Simulation summary

Tl2HfCl6 in Fm-3m by r2SCAN+rVV10 => ΔE$_{f}$ -1.84 eV atom⁻¹
La-Cu-Ga compound LaCuGa$_{3}$ in I4mm, No. 107 by r²SCAN => computed E$_{g}$ 0.00 eV [experiment: band gap 0 eV (a metal, no gap)]
Rb4Te in R-3m by r²SCAN => spectral width of the transparent region above the lowest plasmon frequency 1.42 eV, width of the energy window where the principal components of Re ε differ in sign 0.37 eV, metric chroma (C*) 30, CIELAB L* 22, colour coordinate a* 30, b* color value (+ yellow, − blue) -4
Cs$_{2}$TeCl in C2/m, No. 12 by r2SCAN+rVV10 => volume per atom 46.8 A^3/atom
calcium magnesium antimonide CaMg$_{2}$Sb$_{2}$ in P$\bar{3}$m1, No. 164 by HSE => computed E$_{g}$ 1.35 eV
GeNb$_{3}$S$_{6}$ in P6$_{3}$/mcm, No. 193 by r2SCAN+rVV10, for the best-conducting or the mean polarisation => E$_{pl}$ of the lowest plasmon mode (best-conducting or average polarization) 0.85 eV
MgGa2As3H3Se in Cmc21 by r²SCAN => volume per atom 20.5 A^3/atom
BaCd2I6 in Pmmn by r2SCAN+rVV10 => net spin moment 0.00 μB/atom